{"compound": "Zr2VRu3Si3", "space_group": "Amm2", "system": "-1.2% biaxial strain in the (001) plane", "method": "DFT (PBE)", "cell volume per atom [Å³ per atom]": 15}
{"compound": "TiCo", "space_group": "Pm-3m", "method": "r2SCAN meta-GGA", "cell volume per atom [Å³ per atom]": 13}
{"compound": "Ca", "space_group": "No. 139", "method": "MEAM (force field)", "remark": "doubtful", "cell volume per atom [Å³ per atom]": 43, "measured": "Ca (Fm-3m): volume 43.93 Å³/atom (298 K, diffraction)"}
{"compound": "hexagonal GeSb2Te4", "space_group": "No. 166", "method": "r2SCAN+rVV10", "cell volume per atom [Å³ per atom]": 31}
{"compound": "AgPbLaTeO6", "space_group": "No. 216", "method": "DFT (PBEsol)", "cell volume per atom [Å³ per atom]": 14}
{"compound": "TiNbAlC", "space_group": "P-3m1", "method": "DFT-LDA", "cell volume per atom [Å³ per atom]": 14}
{"compound": "β-GaTe", "method": "PBE+D3(BJ)", "cell volume per atom [Å³ per atom]": 30, "measured": "GaTe (C2/m): volume 29.94 Å³/atom (diffraction)"}
{"compound": "WMoN2Br2", "space_group": "No. 187", "system": "at 10 GPa", "method": "PBE+D3(BJ)", "cell volume per atom [Å³ per atom]": 13}